At the r²SCAN level, hexagonal Co₃Ni (space group P6₃/mmc) shows a computed band gap of 0.00 eV.
According to r²SCAN+rVV10, rhombohedral H₄MnAs₃NS₆ (space group R3) (+2.25% biaxial strain parallel to (0001)) has a computed band gap of 1.89 eV. Measurements on unstrained H4MnAs3NS6 (R3) find a band gap of 2.08 eV (optical absorption edge).